Within DFT (LDA), Ba2LaRuO6 (R-3) (remark: not the ground state) is found to have a largest local magnetic moment (spin contribution) of 1.593 Bohr magnetons. Measurements on Ba2LaRuO6 (P-1) find an ordered moment of 1.96 μB (powder, for Ru, neutron diffraction).
Within DFT (r2SCAN), YZnNiGe2 (F222) is found to have a volume of 16.8 Å3/atom.
Within r2SCAN+rVV10, FeCl4 (Cmmm) is found to have a largest local magnetic moment (spin contribution) of 3.380 Bohr magnetons.
Within DFT (r2SCAN), PtCu3Al4 (P4/mmm) (remark: without LO-TO splitting) is found to have a top zone-centre optical mode of 377 cm^-1.
Within hybrid DFT (HSE06), SrCaAl2 (Amm2) is found to have a transverse wave speed c_T in a polycrystalline solid of 2.698 km s⁻¹ and an elastic-constant Debye temperature T_D of 285.1 K.
LaFe2Ge2 (I4/mmm) was studied in DFT (LDA), where its volume equals 16.3 Å3/atom.
Ca2STe (R3m) was studied in DFT-PBEsol, where its volume equals 35.9 Å3/atom.
Ni2Al3 (I4/mmm) was studied in rev-vdW-DF2, where its E_f equals -0.52 eV per atom. Experimentally, Ni2Al3 (P-3m1) has a formation enthalpy of -67.5 kcal/mol (298 K).
CsAuZnTeSe (C2/m) was studied in hybrid DFT (HSE06), where its theoretical E_g equals 2.63 eV.
Within DFT (LDA), V2Sn (I4/mmm) is found to have a volume of 15.1 Å3/atom.
Within hybrid DFT (HSE06), Cs3KLi2P2 (Pm) is found to have a theoretical E_g of 1.62 eV.
Within DFT-PBEsol, Cu2MnSbS4 (I-42m) is found to have a volume of 19.8 Å3/atom.